Task: estimate the WC result for ordered Tl2Sb0.5As0.5Bi (space group I-4, #82).
Answer: calculated band gap 0.00 eV

Task: estimate the DFT-PBEsol result for BiAgSrBa (space group F-43m, #216).
Answer: lowest ω_opt(Γ) (< 0 if imaginary) 52.20 cm^-1

Q: What does GFN1-xTB (tight binding) give for omega-Ti?
A: The mean atomic volume is 18.2 Å³ per atom.
In experiments on Ti (P63/mmc), the volume is 17.64 Å³/atom (diffraction).

Q: What does WC give for ordered Ga0.8Al0.2Sb (space group Imm2, #44)?
A: The mean atomic volume is 28.7 Å³ per atom.

Task: estimate the PET-OMat-S (machine-learned potential) result for NiCrLa2O6 (space group R-3, #148).
Answer: lowest ω_opt(Γ) (< 0 if imaginary) 58.83 cm^-1

Task: estimate the PBEsol+SOC result for FePd2Cu (space group P4/mmm) (-0.75% uniaxial strain along [001]).
Answer: magnetization M 0.89 Bohr magnetons per atom

Q: What does HISS give for In3AlP3As (space group Cm) (on the lattice of In3AlP3Sb)?
A: The calculated direct band gap is 1.679 eV.

Q: What does MACE-MPA-0 (machine-learned potential) give for MgGeS3 (space group R-3, #148)?
A: The lowest ω_opt(Γ) (< 0 if imaginary) is 90.82 cm^-1.

Task: estimate the DFT (LDA) result for In3Al2As5 (space group R3m) (at 3 GPa).
Answer: mean atomic volume 24.4 Å³ per atom

Q: What does DFT (r2SCAN) give for ordered BaPdTe0.75Se0.25 (space group Imm2, #44) (under biaxial strain of +3% in the (010) plane)?
A: The maximum distance from Te to its first-shell neighbors is 2.802 Å and the lattice strain Δd/d_0 of the (010) planes is -2.268 %.

Q: What does r2SCAN+D3(BJ) give for AuSCl (space group P-1)?
A: The lowest ω_opt(Γ) (< 0 if imaginary) is 56.03 cm^-1.

Q: What does WC give for ordered Cd0.25Hg0.25Zn0.5Se0.75Te0.25 (space group P1, #1) (remark: doubtful: the gap is so narrow that the bands may be inverted)?
A: The electron band mass is 0.03 mₑ.

Q: What does OFR2 give for Cr3Si-type PtNb3?
A: The enthalpy of formation is -0.43 eV atom⁻¹.

Task: estimate the DFT (r2SCAN) result for AuGeAs (space group P3m1, #156) (remark: without LO-TO splitting).
Answer: ω_max(Γ) 145 cm^-1

Task: estimate the rVV10 result for ordered InSi0.5Ge0.5S3 (space group Cm, #8).
Answer: polycrystalline shear modulus in the Voigt-Reuss-Hill approximation 14.69 GPa, VRH-averaged elastic modulus E 38.51 GPa, maximum zone-centre phonon frequency ω_max of the modelled cell 528.7 cm^-1, ΔE_mix vs. C2/m InGeS3 and C2/m InSiS3 3.228 meV per atom and Hill-averaged Poisson ratio 0.311

Q: What does DFT-PBEsol give for ordered In1.5Ga1.5NPAs (space group P1, #1)?
A: The enthalpy of formation is -0.11 eV atom⁻¹.

Task: estimate the DFT-PBEsol result for TiTaSiC3 (space group P3m1, #156).
Answer: N(E) within ~0.2 eV of E_F 0.360 states/eV per atom, polycrystalline shear modulus in the Voigt-Reuss-Hill approximation 62.49 GPa, VRH-averaged elastic modulus E 169.4 GPa, elastic constant C11 330.4 GPa, elastic constant C12 127.3 GPa and elastic constant C13 121.9 GPa

Task: estimate the DFT-PBEsol result for AlB2-type ZrB2 (under biaxial strain of -1% in the (10-10) plane).
Answer: mean atomic volume 9.9 Å³ per atom
In the lab, unstrained ZrB2 (P6/mmm) shows a volume of 10.18 Å³/atom (diffraction).

Task: estimate the HSE06+D3(BJ) result for Ge3S5Se (space group Cm, #8).
Answer: mean atomic volume 19.2 Å³ per atom

Task: estimate the hybrid DFT (HSE06) result for BaN2 (space group C2/c, #15).
Answer: lowest ω_opt(Γ) (< 0 if imaginary) 85.99 cm^-1

Q: What does DFT-PBEsol give for NiAu2Sr2O2Se2 (space group I4/mmm, #139) (at the lattice parameters of Sr2Ag2NiO2Se2)?
A: The magnetization M is 0.06 Bohr magnetons per atom.

Q: What does hybrid DFT (HSE06) give for Fr2K2OI2 (space group I4/mmm)?
A: The enthalpy of formation is -1.41 eV atom⁻¹.

Task: estimate the MACE-MPA-0 (machine-learned potential) result for ZrGe2O6 (space group P-31m, #162) (shear strain of +4.5% between the [11-20] and [0001] directions).
Answer: strain energy per atom 8.628 meV per atom and τ_shear 5.677 GPa

Task: estimate the DFT-PBEsol result for HfTi2V6Mn3 (space group Immm) (-3.6% biaxial strain in the (001) plane, other dimensions held).
Answer: calculated band gap 0.00 eV